Computed values

Ga4GeSb2Te (I-42m) was studied in GGA-PBEsol (remark: doubtful: the gap is so narrow that the bands may be crossed or inverted), where its calculated direct band gap equals 0.062 eV.
Within DD-r2SCANH, BeTlAlSe4 (I-4) is found to have a calculated direct band gap of 1.848 eV.
delafossite silver aluminium oxide (R-3m) (strained +4.5% in shear between [0001] and [11-20]) was studied in HSE, where its calculated direct band gap equals 4.143 eV.
AgCdInS3 (Cm) was studied in GGA-PBEsol (remark: doubtful: the gap is so narrow that the bands may be crossed or inverted), where its calculated direct band gap equals 0.099 eV.
Al2Te5 (Cmc2_1) (+2% (001) biaxial strain) was studied in rVV10, where its calculated direct band gap equals 0.939 eV.
Ga2AlAsS3 (Cm) was studied in HSE, where its calculated direct band gap equals 1.896 eV.
SrCu2SiS3Se (P1) was studied in HSE, where its calculated direct band gap equals 2.622 eV, its orientationally averaged effective hole mass (harmonic average) equals 0.749 m_0, its modulus of rigidity (Hill average) equals 18.88 GPa, its Hill-averaged Young's modulus equals 49.01 GPa, its isotropic Poisson ratio (VRH) equals 0.298 and its longitudinal sound velocity v_l (polycrystalline) equals 4.045 km/s.
CsNO2 (Imm2) was studied in revPBE0, where its calculated direct band gap equals 5.419 eV.
ordered Cs0.5K0.5InO (Cm) (strained +2.4% in shear between [001] and [010]) was studied in r²SCAN, where its calculated direct band gap equals 1.651 eV.
Within GW (G0W0 from r2SCAN), Sr2AsI (R-3m) (-1.5% strain applied along the [1-100] axis) is found to have a calculated direct band gap of 2.759 eV.
Within AM05, γ-tellurium(IV) oxide (P2_12_12_1) (-1.2% strain applied along the [100] axis) is found to have a calculated direct band gap of 3.098 eV. In experiments on unstrained TeO2 (alpha-TeO2 (paratellurite), P41212), the smallest direct gap is 3.79 eV (powder, diffuse reflectance spectroscopy).
GaScInN3 (Imm2) was studied in HSE, where its calculated direct band gap equals 2.663 eV.
Within LC-ωPBE, Cd6S5Te (P3m1) is found to have a calculated direct band gap of 5.343 eV.
Sc4Al3N7 (R3m) was studied in HISS, where its calculated direct band gap equals 3.169 eV.
Within HSE, MgAl2HfO6 (R3) (keeping the MgGa2HfO6 lattice) is found to have a calculated direct band gap of 6.632 eV.
Mg2SeTe (I-42d) (+2.4% biaxial strain in the (001) plane) was studied in HSE, where its calculated direct band gap equals 3.059 eV.
Within HSE, Ga3NP2 (I-4m2) is found to have a calculated direct band gap of 1.106 eV.
ordered Sr0.25Ca0.75S (P4/mmm) (ε = +1.5% along [110], all other strain components zero) was studied in HSE, where its calculated direct band gap equals 3.446 eV, its ΔE vs. the undeformed cell equals 2.010 meV atom⁻¹ and its stress along the uniaxial loading direction (positive for tension) equals 1.714 GPa.
RbZnAs (P-6m2) (keeping the KZnAs lattice) was studied in vdW-DF3-opt2, where its calculated direct band gap equals 0.497 eV.
Within DD-r2SCANH, NaSr2TlCl6 (R3) is found to have a calculated direct band gap of 7.084 eV.
zincblende aluminium arsenide (F-43m) (+1.5% (001) biaxial strain) was studied in LDA, where its calculated direct band gap equals 1.759 eV. Experimentally, unstrained AlAs (F-43m) has a smallest direct gap of 3.13 eV.
Within GGA-PBEsol, ordered GaP0.25As0.75 (P-4m2) (keeping the Al4PAs3 lattice) is found to have a calculated direct band gap of 0.636 eV. As measured, GaP0.25As0.75 (alloy, F-43m) has a band gap of 1.72 eV (film, photoluminescence).
chalcopyrite cadmium silicon diphosphide (at a pressure of 2 GPa) was studied in evGW0@r2SCAN, where its calculated direct band gap equals 1.886 eV. When CdSiP2 (chalcopyrite, I-42d) at ambient pressure is measured, the smallest direct gap is 2.71 eV (90 K, thermoreflectance).
chalcopyrite AgGaS2 (I-42d) (-1.5% biaxial strain in the (110) plane) was studied in DD-r2SCANH, where its calculated direct band gap equals 2.648 eV. In experiments on unstrained AgGaS2 (I-42d), the band gap is 2.62 eV (298 K).